C8H8BrNO2 (P21): theory against experiment

Volume
- lab: 10.97 Å³/atom (296 K, diffraction)
- calculated, PET-OMat-S+D3(BJ) (machine-learned potential): 10.37 Å³/atom
- calculated, r²SCAN+D3(BJ): 10.27 Å³/atom
- calculated, rVV10: 10.24 Å³/atom
- calculated, r²SCAN+rVV10: 10.11 Å³/atom
- calculated, r²SCAN+D3(BJ)-ATM: 10.39 Å³/atom